* Mg2Pt3Al (P4/mmm, no. 123): DFT-PBE enthalpy of formation -0.92 eV per atom
* Tl2Pt3S4 (P2/m, no. 10): r2SCAN+rVV10 volume 21.2 Å³ per atom
* La4Nb2N7 (P4/mmm): r2SCAN, harmonic lowest zone-center optical phonon frequency from r2SCAN (imaginary modes shown as negative) 24 cm⁻¹, ω_max(Γ) (r2SCAN, no LO-TO splitting) 752 cm⁻¹, r2SCAN frequency of the softest cell-doubling mode (imaginary shown as negative) -78 cm⁻¹, wavenumber of the largest imaginary mode at the r²SCAN level (written as negative, 0 if absent) -78 cm⁻¹, maximum phonon wavenumber at the r2SCAN level 886 cm⁻¹
* LiMnAs (P-62m, no. 189): DFT-r2SCAN volume 16.9 Å³ per atom [measured: LiMnAs (P4/nmm): volume = 18.72 Å³/atom (diffraction)]